Pd$_2$InBi$_3$ intermetallic (space group Amm2, no. 38) was studied in r2SCAN meta-GGA, where its density of states within about 0.2 eV of the Fermi level equals 0.493 states/eV per atom.
the potassium mercury chloride K$_2$HgCl$_4$ (space group C2/m, no. 12) was studied in r2SCAN meta-GGA, where its volume equals 29.1 Å³/atom. As measured, K2HgCl4 (Pnma) has a volume of 30.60 Å³/atom (diffraction).
Hg3Zn5S6Se2 (space group P3m1) (-0.8% biaxial strain in the (0001) plane) was studied in optPBE-vdW, where its energy relative to the unstrained cell equals 1.046 meV/atom and its mean in-plane stress, positive in tension equals -0.765 GPa.
Ga5Al3Se7S (space group P3m1) was studied in HSE06+D3(BJ), where its calculated smallest direct gap equals 1.788 eV.